RbCdMoF$_6$ (Imma, orthorhombic)
functional: HSE06
calculated band gap E$_g$: 3.2 eV

CaC$_{18}$ (P$\bar{6}$2m, hexagonal)
functional: HSE06
calculated band gap E$_g$: 0.0 eV

AcFePuO$_6$ (P312, trigonal)
functional: HSE06
calculated band gap E$_g$: 2.6 eV

SrFeOsO$_6$ (P312, trigonal)
functional: HSE06
calculated band gap E$_g$: 0.7 eV

Sc6GaTe3S2 (C2/m)
functional: r2SCAN
calculated band gap E$_g$: 0.0 eV

K2PaI8 (C2/m)
functional: r2SCAN+rVV10
calculated band gap E$_g$: 0.0 eV

Rb$_5$Nb$_2$S$_4$Br$_9$ (Immm, orthorhombic)
functional: HSE06
calculated band gap E$_g$: 2.7 eV

Co$_2$NiSi (Fm$\bar{3}$m, cubic)
functional: HSE06
calculated band gap E$_g$: 0.0 eV

K$_2$Y$_2$TiS$_6$ (C2/m, monoclinic)
functional: HSE06
calculated band gap E$_g$: 2.2 eV

AgPH$_2$S$_4$ (P1, triclinic)
functional: r2SCAN
calculated band gap E$_g$: 2.7 eV

Ta3Ni5Sb5 (C2)
functional: HSE06
calculated band gap E$_g$: 0.8 eV

K2Pb2TeS2 (C2/m)
functional: HSE06
calculated band gap E$_g$: 1.5 eV

olivine-type Cd2GeO4 (Pnma)
functional: HSE06
calculated band gap E$_g$: 2.8 eV
lab value: band gap = 3.15 eV (indirect)

La$_3$CoAl$_3$Sn$_2$ (P$\bar{6}$2m, hexagonal)
functional: r2SCAN
calculated band gap E$_g$: 0.0 eV

Li2O2 (Pnma)
functional: HSE06
calculated band gap E$_g$: 4.3 eV
lab value: Li2O2 (P63/mmc): optical gap = 3.0 eV (powder, 295 K, UV/Vis diffuse reflectance)

strontium tellurite (R$\bar{3}$, rhombohedral)
functional: HSE06
calculated band gap E$_g$: 4.7 eV

CaCd4F10 (I4/mmm)
functional: HSE06
calculated band gap E$_g$: 5.5 eV

lanthanum rhodate (Cmcm, orthorhombic)
functional: HSE06
calculated band gap E$_g$: 2.5 eV
lab value: LaRhO3 (perovskite, Pnma): band gap = 1.6 eV (approximate value)

Rb₃MnH₈ (P6₃mc, #186)
functional: HSE06
calculated band gap E$_g$: 3.5 eV

Na3Y2ScTe6 (C2/m)
functional: HSE06
calculated band gap E$_g$: 1.7 eV

Rb$_2$Ga$_2$O(BO$_3$)$_2$ (P2$_1$/c, monoclinic)
functional: HSE06
calculated band gap E$_g$: 5.6 eV

LiScNiGe (F-43m)
functional: HSE06
calculated band gap E$_g$: 0.9 eV

C$_7$H$_7$Cl$_2$N (P2$_1$/c, monoclinic)
functional: HSE06
calculated band gap E$_g$: 5.1 eV

LiMg$_2$TcN$_4$ (Pmn2$_1$, orthorhombic)
functional: HSE06
calculated band gap E$_g$: 3.2 eV

Cs$_2$Sc$_2$TiS$_6$ (C2/m, monoclinic)
functional: HSE06
calculated band gap E$_g$: 2.0 eV

MgGe$_4$V$_2$O$_{12}$ (P1, triclinic)
functional: HSE06
calculated band gap E$_g$: 3.2 eV

Rb2(O2)Br (C2/m)
functional: HSE06
calculated band gap E$_g$: 2.8 eV

TaCo$_2$Cu (I4/mmm, tetragonal)
functional: r2SCAN
calculated band gap E$_g$: 0.0 eV

NaCoVSe$_3$ (P2$_1$/m, monoclinic)
functional: HSE06
calculated band gap E$_g$: 0.5 eV

MgAu$_2$(SO$_4$)$_4$ (Fdd2, orthorhombic)
functional: HSE06
calculated band gap E$_g$: 3.6 eV

Ta$_2$Ir$_2$SnGe (Pm, monoclinic)
functional: HSE06
calculated band gap E$_g$: 1.6 eV

C$_{13}$H$_9$AlBCl$_6$N (P$\bar{1}$, triclinic)
functional: HSE06
calculated band gap E$_g$: 2.5 eV